Calculated properties

| formula | space group | system | functional | remark | result | lab value |
|---|---|---|---|---|---|---|
| Si4GeC3 | P-43m | P substituting for C, 1 in 12 | DFT (PBE) | - | lattice constant a 4.734 Å; average distance from the dopant site to its 4 nearest neighbors 2.290 Å; relative change in mean atomic volume 3.140 % | - |
| Hf6Al2CN | C2/m | (110) surface, 12.7 Å film | PET-MAD-S 1.6 (machine-learned potential) | - | specific surface energy 2.3 J m⁻² | - |
| Cr2PAs | Pmn21 | - | PET-OMat-S (machine-learned potential) | - | average volume per atom 13 Å³ per atom | - |
| ScAl3N4 | Pm-3m | - | SCAN | - | computed largest energy gap near the Fermi level 2.632 eV; computed gap between the highest occupied and lowest unoccupied levels 2.632 eV | - |
| MgCd5Se3Te3 | P3m1, trigonal | S substitutional on Te (S_Te) (next to 3 Cd and 1 Mg), site fraction 1/9 | DFT (PBEsol) | - | lattice constant a 4.415 Å; c lattice constant 21.60 Å; average distance from the dopant site to its 4 nearest neighbors 2.526 Å; relative change in mean atomic volume -1.914 % | - |
| cadmium carbonate | Pnma, orthorhombic | - | r2SCAN meta-GGA | - | average volume per atom 12 Å³ per atom | CdCO3 (R-3c): volume = 11.39 Å³/atom (diffraction) |
| MoNi4 | I4/m | - | AM05 | doubtful: it includes the strain energy of another functional's geometry | ΔE_f -0.1 eV/atom | - |
| MAX-phase Mo2GaC | - | neutral Mo-on-Ga antisite defect (Mo_Ga), 32-atom simulation cell, with respect to the elemental phases | DFT-LDA | doubtful: it includes the strain energy of another functional's geometry | E_form 1.8 eV | - |
| SnSi3 | P-4m2 | As substituting for Sn, 1 in 8 | revPBE | - | substitution energy E_sub 0.2 eV | - |
| Bi2BrI5 | Cm, monoclinic | neutral Br-on-I antisite defect (Br_I) (site 1 of 3), 24-atom simulation cell, with respect to the elemental phases | DFT-LDA | - | E_form -0.3 eV | - |
| Y2LaScSi4O14 | C2, monoclinic | - | MACE-MPA-0 (machine-learned potential) | - | ΔE_f -3.4 eV/atom | - |
| InGaPAs | P3m1, trigonal | neutral In-on-As antisite defect (In_As) (next to 1 Ga and 3 In), 32-atom simulation cell, with respect to the elemental phases | PET-OMat-S (machine-learned potential) | - | E_form 1.9 eV | - |